crystal & space group & method & remark & ω_max(Γ) [cm-1] & lab value \\
\hline
CaZnO2 & I41/amd & optB88-vdW & without LO-TO splitting & 499 & - \\
TaFe2 & Fd-3m & MACE-MPA-0 (machine-learned potential) & without LO-TO splitting & 308 & - \\
calcium bromide chloride & P2/m & DFT (PBEsol) & without LO-TO splitting & 230 & - \\
Rh2O3(III)-type indium oxide & - & DFT (PBEsol) & without LO-TO splitting & 595 & In2O3 (Ia-3): highest zone-centre phonon = 636 cm⁻¹ (at 10 K, by Raman spectroscopy, on a single crystal) \\